Calculated properties

According to DFT-PBEsol, HfIn2Tl in I-4m2 has a bulk modulus of 82 GPa. According to DFT-PBEsol, Fe2SnGe in Fm-3m, cubic has a density of states within about 0.2 eV of the Fermi level of 0.603 states/eV per atom, a mean Fermi velocity of 2.085 10⁵ m/s, a shear modulus (Hill average) of 24.83 GPa, a Young's modulus (Hill average) of 71.26 GPa, an elastic constant C11 of 304.4 GPa and an elastic constant C12 of 120.7 GPa. According to DFT-HSE06, WMo2Se2Te4 in P-6m2, hexagonal (-4.5% (0001) biaxial strain, out-of-plane dimension fixed) has a theoretical smallest direct gap of 1.370 eV. At the B3LYP level, WO3 in P-421m, tetragonal (biaxially strained by -0.75% in the (001) plane) shows a volume of 14 Å³ per atom. Experiment gives unstrained WO3 (P21/c) a volume of 13.22 Å³/atom (diffraction). At the PET-MAD-S 1.6 (machine-learned potential) level, RbLaO2 in R3m shows a volume of 20 Å³ per atom. When RbLaO2 (R-3m) is measured, the volume is 19.82 Å³/atom (diffraction). At the WC level, Ba2Zn4Bi3P in C222 (+3% biaxial strain in the (001) plane) (remark: doubtful) shows a density of states within about 0.2 eV of the Fermi level of 0.265 states/eV per atom. At the DFT-PBEsol level, NbPd4 in I4/m, tetragonal (-1.5% (001) biaxial strain, out-of-plane dimension fixed) shows a density of states within about 0.2 eV of the Fermi level of 0.770 states/eV per atom, an energy relative to the unstrained cell of 10.16 meV/atom and a mean in-plane stress, positive in tension of -7.603 GPa. According to PET-OMAD-S (machine-learned potential), hexagonal Na3P in P63/mmc has a volume of 23 Å³ per atom. Measurements on it find a volume of 23.32 Å³/atom (165 K, diffraction).